Task: estimate the GGA-PBE result for a neutral La vacancy in KLaC4 (C2) (24-atom cell).
Answer: net spin moment of the cell 0.990 μB and largest spin moment on one atom 0.191 μB

Q: What does DFT-LDA give for the (100) surface of GeTiO4 (Cmmm) (6.4 Å film)?
A: The electron affinity is 5.6 eV.

Experimentally, bulk InSb (sphalerite, F-43m) has a band gap of 0.17 eV (300 K, direct).
Q: What does r2SCAN meta-GGA give for the (110) surface of zinc-blende InSb (F-43m) (4.6 Å film)?
A: The calculated smallest direct gap is 1.588 eV.

Q: What does r2SCAN meta-GGA give for TaNbAl6 (010) (C2/m, #12) (9.6 Å thick film)?
A: The density of states within about 0.2 eV of the Fermi level is 0.383 states/eV per atom.

Task: estimate the PET-OMat-S+D3(BJ) (machine-learned potential) result for a two-dimensional structure of HfSSe (Cm, #8) (1L nanosheet).
Answer: cleavage energy 0.4 J/m2

Task: estimate the DFT-LDA result for a sheet of ZrSnSe4 (C2/m) (4 layers).
Answer: density of states within about 0.2 eV of the Fermi level 0.289 states/eV per atom

Task: estimate the r2SCAN meta-GGA result for a two-dimensional structure of Ta3MoSe5S3.
Answer: density of states within about 0.4 eV of the Fermi level 0.472 states/eV per atom

Task: estimate the HSE06@PBE result for the neutral point defect Se_{i} in In3GaTeSe3 (P3m1, #156) (32-atom simulation cell).
Answer: calculated widest gap near the Fermi level 1.002 eV and calculated gap between filled and empty levels 1.002 eV

Q: What does r2SCAN meta-GGA give for the point defect In_{Sn} in KLiSnN2 (P-4m2, #115) (16.7% In-doped) (remark: doubtful: the cells may be in different spin or electronic states, so their differences needn't come from the stated change)?
A: The calculated gap between filled and empty levels is 0.042 eV.

Q: What does GGA-PBE give for Gd2LuScO6 (P2_1/c, #14)?
A: The density is 7.811 g/cm³, the mean distance to the nearest neighbour is 2.160 Å, the lattice constant a is 5.586 Å, the lattice constant b is 5.854 Å, the lattice constant c is 9.889 Å and the β of the conventional cell is 124.0 °.

Q: What does HSE06@PBE give for SiSn (010) (Amm2, #38) (16.9 Å layer with hydrogen surface passivation)?
A: The electron affinity is 3.5 eV.

Q: What does SCAN give for Mg2AsI (11-20) (P3m1, #156) (4.1 Å thick film)?
A: The electron affinity is 3.5 eV.

Task: estimate the r2SCAN meta-GGA result for Cd3HgS4 (Pm, #6) (remark: doubtful: it includes the strain energy of another functional's geometry).
Answer: energy of formation -0.6 eV/atom

Q: What does DFT-LDA give for the neutral point defect Va_{S} (site 3 of 4) in Sb4S4BrI3 (Pm, #6) (24-atom supercell, referenced to the pure elements) (remark: doubtful: it includes the strain energy of another functional's geometry)?
A: The defect formation energy is 1.6 eV.

Q: What does PET-OMAD-S (machine-learned potential) give for the point defect Sn_{Sb} (site 2 of 6) in In2GaSb3 (Pm, #6) (1 of 12 replaced)?
A: The substitution energy is 0.7 eV.

Task: estimate the MEAM (force field) result for Co2Cu (001) (P2/m, #10) (6.1 Å thick film).
Answer: surface energy 1.5 J/m2

Q: What does PW91+U give for Li2Mn3NbO8 (C2/m, #12)?
A: The largest spin moment on one atom is 3.828 μB.

Q: What does PW91 give for the point defect P_{Sn} in PtSnSe (P2_13, #198) (1 of 8 replaced)?
A: The calculated gap between filled and empty levels is 0.000 eV.

Task: estimate the PBE+D3(BJ) result for a neutral S vacancy (site 3 of 3) in W2S3Se (P-6m2) (36-atom cell, from the pure elements).
Answer: defect formation energy 3.5 eV

Task: estimate the GGA-PBE result for Co4SiGe3 (R3) (under +1% of biaxial strain in the (0001) plane ({111} on the underlying cubic axes)).
Answer: lattice constant a 6.568 Å and lattice constant c 7.845 Å

Q: What does rigid-ion Morse (force field) give for Li8SiGeO8 (Amm2, #38)?
A: The bulk modulus is 115 GPa.

Q: What does DFT-LDA give for hexagonal germanium dioxide (0001) (5.6 Å thick film)?
A: The ionization energy is 8.3 eV.

Q: What does r2SCAN meta-GGA give for zinc-blende SiGe (F-43m)?
A: The calculated smallest direct gap is 2.111 eV.

Q: What does GGA-PBEsol give for the point defect Sb_{Ge} in ilmenite-type manganese metagermanate (1 of 8 replaced)?
A: The lattice constant a is 5.079 Å, the lattice constant c is 14.31 Å, the mean distance from the doped site to its 6 nearest neighbours is 2.138 Å and the change in volume per atom is 2.662 %.

Q: What does GGA-PBE give for the neutral point defect Va_{Ga} (site 2 of 3) in InGa3Se4 (P2_1/m, #11) (32-atom supercell, referenced to the pure elements) (remark: doubtful: it includes the strain energy of another functional's geometry)?
A: The defect formation energy is 2.5 eV.

Task: estimate the GGA-PBEsol result for the (100) surface of GeSiO4 (Cmmm) (6.1 Å film).
Answer: electron affinity 5.0 eV

In experiments on MgZn2O3 (alloy, P63mc), the band gap is 3.99 eV (film, optical transmission).
Task: estimate the r2SCAN meta-GGA result for a neutral H interstitial in MgZn2O3 (P2/m) (48-atom cell).
Answer: calculated widest gap near the Fermi level 1.844 eV and calculated gap between filled and empty levels 0.000 eV

Q: What does r2SCAN meta-GGA give for Mo2SSe2Te (P2_1/m, #11)?
A: The hole mass (harmonic mean over directions) is 1.112 m_e.

Q: What does GGA-PBEsol give for Co3Fe (111) (Pm-3m, #221) (8.0 Å thick film)?
A: The density of states within about 0.2 eV of the Fermi level is 1.020 states/eV per atom, the spin polarisation near the Fermi level is -62.38 % and the largest spin moment on one atom is 2.715 μB.

Experiment gives NaBiS2 (alloy, Fm-3m) a band gap of 1.4 eV (nanostructure, optical absorption).
Task: estimate the HSE06@PBE result for the (11-20) surface of NaBiS2 (sodium bismuth sulfide) (R-3m, #166) (4.0 Å thick film).
Answer: calculated smallest direct gap 3.351 eV

Task: estimate the GGA-PBE result for MnCu (11-20) (R-3m, #166) (9.0 Å thick film) (remark: not the ground state).
Answer: work function 4.1 eV

Task: estimate the optB88-vdW result for Pt3SeS5 (P3m1).
Answer: density of states within about 0.4 eV of the Fermi level 0.146 states/eV per atom